Computed values

When hexagonal Ni$_4$InSb in P$\bar{6}$m2 is calculated with PBE, the lowest zone-center optical phonon frequency (negative if imaginary) is 50.54 cm-1.
When a hexagonal TaNbC$_2$(11$\bar{2}$0) slab in P$\bar{6}$m2 (film 9.3 angstroms in thickness) is calculated with PW91 (remark: doubtful: it includes the strain energy of another functional's geometry), the surface energy is 3.3 J/m².
We ran PET-OMat-S (machine-learned potential) on BaSrC4N4S4 in C2 and found that its polycrystalline transverse sound velocity is 2.101 km s⁻¹ and its θ$_D$ from the mean sound velocity is 250.0 K.
When a trigonal GeC$_5$(11$\bar{2}$0) slab in P3m1 (film 5.5 angstroms in thickness) is calculated with r²SCAN, the surface energy is -1.2 J/m².
When a neutral interstitial O atom ($\mathrm{O_{i}}$) in trigonal CSi$_2$ in P3m1 (24-atom supercell, C-rich conditions) is calculated with PBE (remark: doubtful: it includes the strain energy of another functional's geometry), the E$_f$ is -3.7 eV.
We ran r2SCAN+D3(BJ) on demicheleite-(I) (BiSI) in Pnma and found that its E$_f$ is -0.6 eV/atom. Experimentally, BiSI (Pnma) has a formation enthalpy of -121.7 kJ/mol (powder, 298 K, EMF of concentration cells).
We ran PBE0@PBE on the (001) facet of moganite (silicon(IV) oxide) in C2/c (film 3.4 angstroms in thickness) and found that its ionization energy is 10.1 eV. In the lab, SiO2 (amorphous) shows an ionisation energy of 9.4 eV.
When monoclinic HfZrSi$_2$O$_8$ in P2 is calculated with SevenNet-0 (machine-learned potential), the volume is 12 Å³ per atom.